First-principles data

Crystal; Symmetry; Case; Theory; Remark; Result; experiment
TlCrS2; R3m; -; r2SCAN+rVV10; -; "electron effective mass for density of states calculations 1.03 mₑ; lightest principal electron mass 0.46 mₑ; electron effective mass in the heaviest direction 0.56 mₑ; energy separation to the next conduction band at the CBM 1.81 eV; hole density-of-states effective mass 0.56 mₑ; mh* along the lightest direction 0.27 mₑ"; -
zinc blende indium phosphide; F-43m; temperature: 300, bands: hse06, carriers: electrons, doping: 19; strained cells' stresses (r2SCAN); -; longitudinal modulus CL as entered in AMSET 114 GPa; -
Sr5Ag2O8; I4/mmm; -; r²SCAN; -; "ρ_calc 5.78 g/cm³; energy relative to competing phases -12 meV/atom; cohesion energy 4.62 eV per atom"; -
AcGeTe4; Pmn2_1; -; r2SCAN+D4; -; ΔEf -0.83 eV per atom; -
cubic BaTiO3; Pm-3m; -; r2SCAN, averaged at 300 K; -; average effective mass of holes 1.96 mₑ; -
MgCo2B2; Fddd; -; r²SCAN; -; volume 10.7 Å³ per atom; -
Cs2TlIrBr6; P-3m1; -; r²SCAN; -; ΔEf -1.19 eV per atom; -
Sn4As2Te; R-3m; -; vdW-DF-cx; -; volume 26.8 Å³ per atom; -
NaGeAsTe3; P3m1; -; r2SCAN+rVV10; -; ΔEf -0.29 eV per atom; -
chromium(III) oxychloride (CrOCl); Pmmn; -; r2SCAN+U+rVV10; -; conduction-band effective mass 1.94 mₑ; -
Na5Co2Al3O10; C2/m; -; r2SCAN+rVV10; -; ΔEf -2.35 eV per atom; -
CsCa(N3)Cl2; P2/m; -; r2SCAN+rVV10; -; "ρ_calc 2.64 g/cm³; energy relative to competing phases 92 meV/atom; cohesion energy 4.23 eV per atom"; -
CsSrPSe2S2; Pnma; -; r2SCAN+rVV10; -; volume 29.8 Å³ per atom; -
Na4MgBi2; R3m; -; r2SCAN+rVV10, at 300 K with vibrations; -; phonon-corrected volume V at 300 K from the r2SCAN meta-GGA 29.07 Å³ per atom; -
Na6PbO5; I4mm; -; G0W0 from r2SCAN (with r2SCAN's spin-orbit coupling added); -; "computed Eg^dir (G0W0+SOC) 3.57 eV; computed Eg,dir − Eg (G0W0+SOC) 0.20 eV"; -
cubic antiperovskite Mg3SbN; -; -; r²SCAN; without LO-TO splitting; maximum zone-center phonon frequency (no LO-TO splitting) 458 cm^-1; -
LiLuHg2; Fm-3m; -; PBEsol with the coupling to phonons; -; electronic heat capacity coefficient γel 10.16 mJ/(mol K²); -
KBa2AgO4; I4/mmm; -; G0W0 with the Bethe-Salpeter equation (from r2SCAN); -; "computed optical gap E_opt from G_0W_0 plus the Bethe-Salpeter equation 2.46 eV; G0W0-BSE energy of the first direct exciton 2.46 eV; lowest singlet exciton binding energy based on G0W0 quasiparticle energies 1.29 eV"; -
LiBaPO4; P31c; -; r²SCAN; -; "ρ_calc 4.03 g/cm³; energy relative to competing phases 7 meV/atom; cohesion energy 5.55 eV per atom"; -
K4ZnPF3; P6_3/mmc; -; HSE; -; computed Eg (direct) 2.09 eV; -
lithium hexafluorozirconate (Li2ZrF6); P-31m; -; r2SCAN, of the electrons alone, at long wavelengths; -; "optical index n 1.506; optical anisotropy Δn 0.009"; -
Zr7Sb; P-6m2; -; r2SCAN+rVV10; -; magnetic moment per atom 0.00 Bohr magnetons per atom; -
CuNbN2; R-3m; -; r²SCAN; without LO-TO splitting; maximum zone-center phonon frequency (no LO-TO splitting) 777 cm^-1; -
HgCrF8; Cmmm; -; r2SCAN+rVV10; the magnetic order is undecided; magnetic moment per atom 0.00 Bohr magnetons per atom; -
Ti3B2C2; R-3m; -; r²SCAN; -; volume 9.5 Å³ per atom; -
Rb2Si3O7; R-3m; -; r²SCAN; -; volume 12.2 Å³ per atom; -
α-tellurium monoiodide; -; -; HSE; -; computed energy band gap 1.43 eV; band gap = 1.1 eV (300 K, thermal activation)
KCoO2; P6_3/mmc; -; r²SCAN; -; volume 11.0 Å³ per atom; KCoO2 (P4/nmm): volume = 14.36 Å³/atom (diffraction)
Na3VO3S; R3c; -; r2SCAN+rVV10; -; "ρ_calc 2.66 g/cm³; energy relative to competing phases -12 meV/atom; cohesion energy 4.61 eV per atom"; -
Na2PdO3; C2/m; -; r²SCAN; without LO-TO splitting; maximum zone-center phonon frequency (no LO-TO splitting) 554 cm^-1; -
RuP4; C2/c; -; r²SCAN; -; "ρ_calc 4.70 g/cm³; energy relative to competing phases 19 meV/atom; cohesion energy 4.48 eV per atom"; RuP4 (r (CdP4 type), P21/c): density = 4.86 g/cm³ (298 K, X-ray density)
CsTaTeO6; Imma; temperature: 300; Boltzmann equation in PET-MAD, on a structure that the potential relaxed and DFT didn't; -; "direction-averaged lattice thermal conductivity at 300 K from the phonon BTE with a machine-learning interatomic potential 5.28 W/(m K); maximum directional lattice thermal conductivity κ_lat at T = 300 K (BTE with MLIP force constants) 5.79 W/(m K); lowest directional lattice thermal conductivity at 300 K from the Boltzmann transport equation with a machine-learning interatomic potential 4.36 W/(m K); κL,max/κL,min at 300 K (MLIP, BTE) 1.33; Tr(κL)/3 of the isotope-pure crystal at 300 K from the phonon Boltzmann equation with an ML interatomic potential 5.30 W/(m K); mean frequency-normalised phonon linewidth at 300 K from MLIP-based Boltzmann transport 1.5 %"; -